Simulation summary

crystal, space group, system, theory, remark, result, experiment
V2HfBaO8, "P-3m1, No. 164", -, HSE06, -, calculated smallest direct gap 4.573 eV, -
CaCd2ZnS4, R3m, -, LDA, without LO-TO splitting, highest zone-center phonon 352 cm-1, -
Ca2BiNbO6, R-3, -, r2SCAN, -, density 5.645 g/cm³; mean distance to the nearest neighbour 2.095 Å; lattice constant a 5.868 Å; lattice constant c 14.15 Å; mean distance from the Ca site to its 3 nearest neighbours 2.305 Å, -
RuLaBa2O6, "P-1, No. 2", P = 8 GPa, MS-B86bl, not the ground state, largest spin moment on one atom 2.020 μB, "RuLaBa2O6 (P-1) at ambient pressure: ordered moment = 1.96 μB (powder, for Ru, neutron diffraction)"
Al2CS, "P-4m2, No. 115", P = 3 GPa, PBEsol on HSE06 bands + SOC, -, electron mobility at 300 K (mean over directions) 909.2 cm²/(V s); electron mobility at 300 K (in the basal plane) 901.4 cm²/(V s); electron mobility at 300 K (along c) 925.0 cm²/(V s); hole mobility at 300 K (mean over directions) 181.9 cm²/(V s); hole mobility at 300 K (in the basal plane) 123.6 cm²/(V s); hole mobility at 300 K (along c) 298.6 cm²/(V s), -
SrAgO2, C2/m, +2.4% uniaxial strain along [001], HSE06, -, calculated band gap 1.53 eV, -
HgK2SiSe4, "I-42m, No. 121", -, mBJ, doubtful, electron effective mass 0.71 m_e, -
MoZr3Si2, "Fmm2, No. 42", -, MACE-MPA-0 (machine-learned potential), -, bulk modulus 137 GPa, -
BaSe2S, "P-421m, No. 113", uniaxial strain ∥ [100]: -2%, PBEsol, without LO-TO splitting, highest zone-center phonon 355 cm-1, -
BiRbK2F6, "R3, No. 146", -, PBEsol, -, formation energy -2.65 eV/atom, -
cubic Ca2Sn, Fm-3m, +2% uniaxial strain along [001], TM, -, calculated smallest direct gap 0.600 eV, unstrained Ca2Sn (Pnma): band gap = 0.9 eV (298 K)
V2HfSi6, "C222, No. 21", -, PBEsol, -, elastic Debye temperature 645.1 K, -
Ru2SrSiAs, "I4mm, No. 107", -, r2SCAN, -, lattice constant a 4.213 Å; lattice constant c 10.54 Å; density 6.973 g/cm³; mean distance to the nearest neighbour 2.559 Å; mean distance from As to its 4 nearest neighbours 2.428 Å, -
Sn2V6O, "Fm-3m, No. 225", -, HSE06, -, volume 13.6 Å³/atom, -
fluorite-type PtAl2, Fm-3m, -3.6% uniaxial strain along [001], PBEsol, -, "density of states within about 0.2 eV of the Fermi level 0.392 states/eV per atom; mean Fermi velocity 9.825 10⁵ m/s; energy relative to the unstrained cell 7.104 meV/atom; uniaxial stress, positive in tension -3.870 GPa", -
Al6PAs5, "C222, No. 21", -, OFR2, -, volume 22.3 Å³/atom, -